PBE run on trigonal BaFe2O3S in P-31m finished: formation energy = -1.60 eV/atom
r2SCAN run on K3SbSe3 in R3c finished: net magnetic moment = 0.00 μB/atom
HSE06 run on orthorhombic CuMg2GaS4 in Pmn2_1 finished: calculated band gap = 3.08 eV
PBE0 run on triclinic disodium oxalate in P-1 finished: volume = 12.3 Å³/atom; vs measured: Na2C2O4 (P21/c): volume 11.92 Å³/atom (295 K, diffraction)
r2SCAN run on orthorhombic EuTa3N5 in Cmcm finished: net magnetic moment = 0.72 μB/atom
r2SCAN+rVV10 run on monoclinic Hg2As3I in C2/c finished: density = 7.80 g/cm³, energy above competing phases = -20 meV/atom, cohesive energy = 2.15 eV/atom
r2SCAN run on monoclinic LiTaWO6 in C2/m finished: volume = 11.6 Å³/atom
PBE run on SrPdGe in P213 finished: net magnetic moment = 0.00 μB/atom
r2SCAN run on tetragonal Pa3NiAs6 in P4/nmm finished: net magnetic moment = 0.00 μB/atom
r2SCAN run on MgNi3B2 in P6222 finished: bulk modulus = 208 GPa
r2SCAN+U run on Rb2MoF6 in Cmc21 finished: calculated least direct gap = 2.02 eV
r2SCAN run on Ba2YNbO6 in Fm-3m finished: density = 6.06 g/cm³, energy above competing phases = -68 meV/atom, cohesive energy = 6.56 eV/atom; vs measured: density 6.11 g/cm³
r2SCAN run on monoclinic Cs2ThI3Cl3 in P2_1 finished: calculated band gap = 3.94 eV
r2SCAN+U run on monoclinic LiCu9Fe10O20 in P2/m (remark: the magnetic order is undecided) finished: largest atomic moment = 3.99 μB, magnetisation = 0.00 T, lead of parallel spins over the best other order = -7 meV per magnetic atom
r2SCAN+rVV10 run on orthorhombic TiOSe in Pmmn finished: density = 4.60 g/cm³, energy above competing phases = 85 meV/atom, cohesive energy = 5.75 eV/atom
r2SCAN run on LiIr2B in P63/mmc finished: volume = 12.2 Å³/atom